Calculated properties

Task: estimate the PBE result for MnFePtNi in Pmm2 ((001) in-plane biaxial strain of -1%).
Answer: a-axis length 2.701 Å, unit cell dimension b 3.549 Å, unit-cell edge length c 5.449 Å, density ρ 11.59 g/cc, mean nearest-neighbour (NN) spacing 2.591 Å and shortest Mn–neighbor distance in the first coordination shell 2.603 Å

As measured, V2O5 (Pmmn) has a = 11.51, c = 4.37 Å (single crystal, on the paper's own axes). As measured, unstrained V2O5 (orthorhombic, Pmmn) has a density of 3.36 g/cm³.
Task: estimate the LDA result for V₂O₅ in Pmmn (-1% uniaxial deformation along [100]).
Answer: a-axis length 3.491 Å, unit cell dimension b 11.69 Å, unit-cell edge length c 3.973 Å, density ρ 3.726 g/cc, mean nearest-neighbour (NN) spacing 1.687 Å and shortest O–neighbor distance in the first coordination shell 1.592 Å

Q: What does r2SCAN give for Co7Ni in Pmm2 (-1.5% biaxial strain in the (001) plane)?
A: The a-axis length is 3.941 Å, the unit cell dimension b is 4.874 Å, the unit-cell edge length c is 4.345 Å, the density ρ is 9.376 g/cc, the mean nearest-neighbour (NN) spacing is 2.425 Å and the shortest Ni–neighbor distance in the first coordination shell is 2.424 Å.

Measurements on NaGe3P3 (Pmc21) find a = 3.628, b = 8.407, c = 10.332 Å (93 K, diffraction, on the paper's own axes).
Q: What does LDA give for NaGe3P3 in Pmc21?
A: The a-axis length is 3.592 Å, the unit cell dimension b is 8.177 Å, the unit-cell edge length c is 10.20 Å, the density ρ is 3.701 g/cc and the mean nearest-neighbour (NN) spacing is 2.410 Å.

Q: What does PBE+D3(BJ) give for ordered SnS₁.₅Se₀.₅ in P3m1?
A: The a-axis length is 3.709 Å, the unit-cell edge length c is 11.71 Å, the density ρ is 4.909 g/cc and the mean nearest-neighbour (NN) spacing is 2.612 Å.

Task: estimate the PBEsol result for Sn₃SeTe₂ in P-3m1 (at p = 8 GPa).
Answer: a-axis length 4.210 Å, unit-cell edge length c 10.16 Å, density ρ 7.348 g/cc, mean nearest-neighbour (NN) spacing 2.940 Å, shortest Te–neighbor distance in the first coordination shell 3.008 Å and first-shell Te bond distance (max.) 3.014 Å

Task: estimate the PBE result for Cr₅S₈ in P-3m1 (at p = 2 GPa).
Answer: a-axis length 6.833 Å, unit-cell edge length c 5.372 Å, density ρ 3.948 g/cc, mean nearest-neighbour (NN) spacing 2.361 Å and mean first-shell distance at the S site 2.374 Å

Experimentally, Sr2In2O5 (Ima2) has a = 15.84, b = 6.049, c = 5.81 Å (diffraction, on the paper's own axes).
Task: estimate the r2SCAN result for brownmillerite Sr₂In₂O₅ (+1.6% uniaxial deformation along [100]).
Answer: a-axis length 16.14 Å, unit cell dimension b 6.042 Å, unit-cell edge length c 5.821 Å, density ρ 5.672 g/cc, mean nearest-neighbour (NN) spacing 2.170 Å and shortest Sr–neighbor distance in the first coordination shell 2.498 Å

Task: estimate the PBE result for MgMn₆Ga₃As₃ in P-6m2 ((0001) in-plane biaxial strain of +2.4%).
Answer: a-axis length 5.254 Å, unit-cell edge length c 8.218 Å, density ρ 6.658 g/cc, mean nearest-neighbour (NN) spacing 2.570 Å, shortest Mn–neighbor distance in the first coordination shell 2.535 Å and first-shell Mn bond distance (max.) 2.701 Å

Q: What does r2SCAN give for Cd₂HgZnTe₄ in P3m1 (P3m1 ordered phase, 20% dissimilar pairs)?
A: The a-axis length is 4.551 Å, the unit-cell edge length c is 15.01 Å, the density ρ is 6.176 g/cc and the mean nearest-neighbour (NN) spacing is 2.769 Å.

Q: What does PBEsol give for AuCuSn2 in P-3m1 (-1.5% biaxial strain in the (0001) plane)?
A: The a-axis length is 4.161 Å, the unit-cell edge length c is 16.02 Å, the density ρ is 10.33 g/cc, the mean nearest-neighbour (NN) spacing is 2.655 Å, the shortest Au–neighbor distance in the first coordination shell is 2.649 Å and the first-shell Au bond distance (max.) is 2.900 Å.

Q: What does PBEsol give for In₂GaAlSb₄ in Pmm2?
A: The a-axis length is 4.476 Å, the unit cell dimension b is 8.954 Å, the unit-cell edge length c is 6.321 Å, the density ρ is 5.332 g/cc and the mean nearest-neighbour (NN) spacing is 2.707 Å.

In experiments on SnSSe (P-3m1), a = 3.716 Å (CdI2 type (C6)).
Q: What does PBE+D3(BJ) give for SnSSe in P-3m1?
A: The a-axis length is 3.755 Å, the unit-cell edge length c is 11.81 Å, the density ρ is 5.290 g/cc, the mean nearest-neighbour (NN) spacing is 2.642 Å, the shortest Se–neighbor distance in the first coordination shell is 2.703 Å and the first-shell Se bond distance (max.) is 2.703 Å.

Q: What does PBE give for Li2TaNbS6 in R3?
A: The a-axis length is 6.314 Å, the unit-cell edge length c is 16.93 Å, the density ρ is 4.092 g/cc, the mean nearest-neighbour (NN) spacing is 2.372 Å, the shortest Ta–neighbor distance in the first coordination shell is 2.331 Å and the first-shell Ta bond distance (max.) is 2.602 Å.

Experimentally, unstrained MoC (WC type, P-6m2) has a density of 8.774 g/cm³ (298 K, theoretical, from lattice constants). Experimentally, unstrained MoC (γ, hexagonal, P-6m2) has a = 2.9 Å.
Q: What does PBE give for WC-type MoC (-0.5% uniaxial deformation along [0001])?
A: The a-axis length is 2.920 Å, the unit-cell edge length c is 2.813 Å, the density ρ is 8.631 g/cc, the mean nearest-neighbour (NN) spacing is 2.196 Å, the shortest C–neighbor distance in the first coordination shell is 2.196 Å and the first-shell C bond distance (max.) is 2.196 Å.

Q: What does PBE give for ordered In₀.₂₅Al₀.₇₅N in P-6m2?
A: The a-axis length is 3.461 Å, the unit-cell edge length c is 8.929 Å, the density ρ is 4.514 g/cc and the mean nearest-neighbour (NN) spacing is 1.998 Å.

Task: estimate the PBEsol result for NaLiNb₂O₆ in R3 (at p = 2 GPa).
Answer: a-axis length 5.302 Å, unit-cell edge length c 13.73 Å, density ρ 4.647 g/cc and mean nearest-neighbour (NN) spacing 1.952 Å

Q: What does PBE+U give for Gd2OsC4 in Ibam?
A: The a-axis length is 7.855 Å, the unit cell dimension b is 9.551 Å and the unit-cell edge length c is 5.363 Å.

In the lab, unstrained Ni3S2 (heazelwoodite, rhombohedral, R32) shows a = 5.746, c = 7.134 Å. In the lab, unstrained Ni3S2 (heazlewoodite, R32) shows a density of 5.87 g/cm³ (calculated from X-ray cell).
Task: estimate the PBE result for heazlewoodite (Ni₃S₂) ((0001) in-plane biaxial strain of +1.5%).
Answer: a-axis length 5.809 Å, unit-cell edge length c 7.066 Å, density ρ 5.795 g/cc, mean nearest-neighbour (NN) spacing 2.281 Å, shortest Ni–neighbor distance in the first coordination shell 2.281 Å and first-shell Ni bond distance (max.) 2.566 Å

Task: estimate the r2SCAN result for La₃Sc in Imm2 (-2.4% uniaxial deformation along [010]).
Answer: a-axis length 3.740 Å, unit cell dimension b 11.48 Å, unit-cell edge length c 6.343 Å, density ρ 5.631 g/cc, mean nearest-neighbour (NN) spacing 3.464 Å and shortest Sc–neighbor distance in the first coordination shell 3.446 Å

Task: estimate the r2SCAN result for Sr₂PbHfO₆ in P4/mmm (at p = 8 GPa).
Answer: a-axis length 4.106 Å, unit-cell edge length c 8.190 Å, density ρ 7.900 g/cc, mean nearest-neighbour (NN) spacing 2.203 Å and ⟨d⟩ from the Pb site to its 6 NNs 2.067 Å

Q: What does PBE give for Mn₂FeCo in P4mm ((110) in-plane biaxial strain of +1.5%)?
A: The a-axis length is 2.822 Å, the unit-cell edge length c is 5.866 Å, the density ρ is 7.990 g/cc, the mean nearest-neighbour (NN) spacing is 2.437 Å, the shortest Mn–neighbor distance in the first coordination shell is 2.446 Å and the first-shell Mn bond distance (max.) is 2.528 Å.

Q: What does PBEsol give for ZrTiSi4 in Amm2?
A: The a-axis length is 3.608 Å, the unit cell dimension b is 3.594 Å, the unit-cell edge length c is 14.01 Å, the density ρ is 4.596 g/cc, the mean nearest-neighbour (NN) spacing is 2.528 Å and the shortest Si–neighbor distance in the first coordination shell is 2.401 Å.

Q: What does PBEsol give for In2Ga5AlN8 in Cm?
A: The a-axis length is 21.95 Å, the unit cell dimension b is 3.250 Å, the unit-cell edge length c is 5.654 Å, the density ρ is 6.106 g/cc, the mean nearest-neighbour (NN) spacing is 1.951 Å and the angle between the a and c axes of the conventional cell is 104.8 degrees.

Task: estimate the PBEsol result for Ag₆ZnSn in Pmm2 ((100) in-plane biaxial strain of -1.2%).
Answer: a-axis length 4.723 Å, unit cell dimension b 5.758 Å, unit-cell edge length c 4.951 Å, density ρ 10.25 g/cc, mean nearest-neighbour (NN) spacing 2.816 Å and shortest Ag–neighbor distance in the first coordination shell 2.793 Å

Task: estimate the PBE result for VNCl in Cmmm (at 6 GPa).
Answer: a-axis length 6.274 Å, unit cell dimension b 8.558 Å, unit-cell edge length c 2.955 Å, density ρ 4.203 g/cc, mean nearest-neighbour (NN) spacing 2.042 Å and shortest N–neighbor distance in the first coordination shell 1.863 Å

When Ag2Te (monoclinic beta phase, P21/c) is measured, a = 8.162, b = 4.467, c = 8.973 Å (P21/c setting, on the paper's own axes). When unstrained Ag2Te (hessite, P21/c) is measured, the density is 8.4 g/cm³.
Q: What does r2SCAN give for β-Ag2Te in P21/c (+1.5% biaxial strain in the (001) plane)?
A: The a-axis length is 8.123 Å, the unit cell dimension b is 4.565 Å, the unit-cell edge length c is 8.964 Å, the density ρ is 8.127 g/cc, the mean nearest-neighbour (NN) spacing is 2.859 Å and the shortest Te–neighbor distance in the first coordination shell is 2.848 Å.

In the lab, Sb2Te3 (R-3m) at ambient pressure shows a density of 6.5 g/cm³ (300 K).
Q: What does PBE+D3(BJ) give for β-Sb₂Te₃ (at p = 1.5 GPa)?
A: The a-axis length is 14.96 Å, the unit cell dimension b is 4.197 Å, the unit-cell edge length c is 9.389 Å, the density ρ is 7.076 g/cc, the mean nearest-neighbour (NN) spacing is 2.885 Å and the shortest Sb–neighbor distance in the first coordination shell is 2.875 Å.

Experiment gives SiC (4H, P63mc) at ambient pressure a = 3.073, c = 10.05 Å and a density of 3.22 g/cm³ (298 K, from lattice parameters).
Q: What does PBE give for 4H-SiC (at p = 5 GPa)?
A: The a-axis length is 3.071 Å, the unit-cell edge length c is 10.05 Å, the density ρ is 3.244 g/cc, the mean nearest-neighbour (NN) spacing is 1.880 Å, the shortest C–neighbor distance in the first coordination shell is 1.879 Å and the first-shell C bond distance (max.) is 1.890 Å.

In experiments on FeNi3 (Pm-3m), a = 3.54 Å (L1_2).
Q: What does PBEsol give for L12 FeNi3 in Pm-3m?
A: The a-axis length is 3.488 Å, the density ρ is 9.079 g/cc and the mean nearest-neighbour (NN) spacing is 2.466 Å.

Q: What does rev-vdW-DF2 give for ordered WSe₀.₂₅Te₁.₇₅ in P3m1?
A: The a-axis length is 3.506 Å, the unit-cell edge length c is 27.98 Å, the density ρ is 9.523 g/cc, the mean nearest-neighbour (NN) spacing is 2.707 Å, the shortest Te–neighbor distance in the first coordination shell is 2.731 Å and the first-shell Te bond distance (max.) is 2.739 Å.

Q: What does PBEsol give for PtNi2 in P-3m1?
A: The a-axis length is 2.628 Å, the unit-cell edge length c is 6.155 Å, the density ρ is 14.10 g/cc and the mean nearest-neighbour (NN) spacing is 2.485 Å.